Calculated properties

orthorhombic CoNi7Al8 (Pmmm, No. 47), +1% (001) biaxial strain; PBE; volume per atom: 12.1 A^3/atom
tetragonal LuAg2 (I4/mmm, No. 139); SevenNet-0 (machine-learned potential); volume per atom: 20.7 A^3/atom
monoclinic HfZrSi2O8 (C2/m, No. 12); LDA (remark: doubtful: it includes the strain energy of another functional's geometry); E_f: -3.29 eV/atom
orthorhombic Sr4Fe4O11 (Cmmm, No. 65), ε_[001] = -2%, uniaxial; r2SCAN; total magnetic moment per atom: 0.92 μB per atom
orthorhombic Ga4SnSiO10 (Amm2, No. 38); r2SCAN; E_f: -2.10 eV/atom
cubic rubidium iodide (Fm-3m, No. 225), same cell size and shape as KI; GW (G₀W₀@LDA); calculated energy band gap: 6.08 eV; vs experiment: unstrained RbI (rocksalt, Fm-3m): band gap 6.1 eV
monoclinic NbSnSe4 (P2/m, No. 10); PBE+rVV10L; D(E) averaged from about 0.2 eV below to about 0.2 eV above EF: 0.474 states/eV per atom
orthorhombic WMo3C4 (Imm2, No. 44), strained +3% in shear between [001] and [010]; PBEsol; D(E) averaged from about 0.2 eV below to about 0.2 eV above EF: 0.197 states/eV per atom; strain-induced change in total energy: 8.170 meV per atom; τ: 8.540 GPa
B2 LiMg; PBEsol; bulk modulus B0: 27 GPa
tetragonal Cu2CdTiS4 (I-42m, No. 121), -2.25% (110) biaxial strain; PET-MAD-S 1.6 (machine-learned potential); volume per atom: 19.6 A^3/atom
rhombohedral BaSrZr2O6 (R3m, No. 160), +1.5% (0001) biaxial strain; PBEsol; lattice parameter a: 5.966 Å; lattice parameter c: 14.27 Å; mass density: 5.703 g/cm^3; ⟨dNN⟩: 2.224 Å; min. Zr–1NN distance: 2.073 Å; longest Zr bond length in the first coordination shell: 2.113 Å
cubic Sn3As2 (Pn-3m, No. 224), same cell size and shape as Zn3As2; LAK; D(E) averaged from about 0.2 eV below to about 0.2 eV above EF: 0.307 states/eV per atom
trigonal Cd3HgZn2S6 (P3m1, No. 156); Stillinger-Weber (force field); lowest zone-center optical phonon frequency (negative if imaginary): 38.18 1/cm
orthorhombic Rb2SrSnIBr5 (Pmmm, No. 47), under an applied pressure of 0.5 GPa; PBEsol; volume per atom: 40.3 A^3/atom
trigonal GeSi3 (P3m1, No. 156), +1.6% strain along [0001], no Poisson relaxation; Tersoff (force field) (remark: without LO-TO splitting); top zone-centre optical mode: 508 1/cm; vs experiment: Si0.75Ge0.25 (diamond-type random alloy, Fd-3m): highest zone-centre phonon 502 cm⁻¹ (film, 300 K, Raman scattering)
rhombohedral ZnRuP2 (R3m, No. 160); vdW-DF; volume per atom: 20.2 A^3/atom
orthorhombic tin(II) selenide (Pnma, No. 62), same cell size and shape as GeSe; rev-vdW-DF2; ⟨dNN⟩: 2.726 Å; mean distance d_avg of the 3 nearest atoms from the Sn site: 2.757 Å
tetragonal La2YAl3O9 (P4/mmm, No. 123), (001) biaxial strain, ε∥ = +1.5%, ε⊥ = 0; r2SCAN (remark: doubtful); hole eff. mass (directional harmonic avg.): 0.946 m_e
monoclinic InGaAlP3 (Cm, No. 8); PBEsol; calculated minimum vertical band gap: 1.586 eV
rhombohedral CoMnO3 (R-3, No. 148), ε_[0001] = -1.5%, uniaxial; PBEsol; D(E) averaged from about 0.2 eV below to about 0.2 eV above EF: 0.593 states/eV per atom; largest atomic spin magnetic moment: 2.534 μ_B; strain-induced change in total energy: 1.482 meV per atom; applied uniaxial stress (σ > 0 for tension): -3.116 GPa
Si3GeO8 (C2); PBE; E_f: -2.50 eV/atom
Li2PtF6 (P42/mnm), +3% biaxial strain in the (001) plane, other dimensions held; PBEsol; calculated minimum vertical band gap: 2.385 eV
hexagonal cobalt monosilicide (P63/mmc, No. 194), relaxed from the NiAs structure type; PBE (remark: doubtful: it includes the strain energy of another functional's geometry); E_f: -0.36 eV/atom; vs experiment: CoSi (FeSi type, P213): formation enthalpy -24 kcal/mol, or -0.52 eV/atom
SbSe3 (P4/mmm), +5.4% shear strain between [001] and [100]; PBE (remark: doubtful); average Fermi velocity: 10.47 10⁵ m/s